First-principles data

* GdIn₂ (space group P6/mmm): DFT-PBEsol magnetic moment 2.38 μB per atom
* CuGaMn₂ (space group P4/mmm): DFT (LDA) magnetic moment 1.06 μB per atom
* CCrN₄Ti₄ (space group I4mm): hybrid DFT (HSE06) largest local spin magnetic moment μ_spin 2.614 μB
* AuO₂Rh (space group P6₃/mmc): DFT (r2SCAN) average volume per atom 12.7 Å^3/atom
* Hg₂SSnTe₂ (space group Imm2): PET-MAD-S 1.6 (machine-learned potential) formation enthalpy -0.17 eV per atom
* AgCo (space group P2₁/m): MACE-MPA-0 (machine-learned potential) (remark: doubtful; without LO-TO splitting) top zone-centre optical mode 207 cm⁻¹
* Mg₂SnTe₃ (space group P-3m1): hybrid DFT (HSE06) (remark: without LO-TO splitting) top zone-centre optical mode 258 cm⁻¹
* AsB₄BiSb₂ (space group Amm2), +0.8% biaxial strain in the (001) plane: DFT (r2SCAN) average volume per atom 17.8 Å^3/atom
* Al₆SSe₅ (space group P3m1), +3% biaxial strain in the (0001) plane: PBEsol+D3 hole effective mass mh* harmonically averaged over directions 0.527 m0
* AlSb (space group R-3m): DFT (r2SCAN) average volume per atom 22.6 Å^3/atom [measured: AlSb (F-43m): volume = 28.86 Å³/atom (diffraction)]
* GaInLaPd₂Sc (space group Cm): DFT-PBEsol average volume per atom 20.5 Å^3/atom
* BiSb₃Te₆ (space group C2/m), C2/m order with 37% unlike pairs: PET-OMat-S (machine-learned potential) ΔE vs. Imm2 order -0.401 meV/atom
* As₃Sc₂Y (space group I4/mmm): PET-OMAD-S (machine-learned potential) average volume per atom 21.3 Å^3/atom
* AuTa₅ (space group C2/m): PET-MAD-S 1.6 (machine-learned potential) lowest ω_opt(Γ) (< 0 if imaginary) 84.85 cm⁻¹
* BaSr2Hg4 (space group Immm), -4.5% biaxial strain in the (001) plane, other dimensions held: MS-B86bl density of electronic states g(E) within roughly 0.2 eV on either side of the Fermi level 0.718 states/eV per atom
* Hg₂SeTe₄Zn₃ (space group R3m): Stillinger-Weber (force field) lowest ω_opt(Γ) (< 0 if imaginary) 26.35 cm⁻¹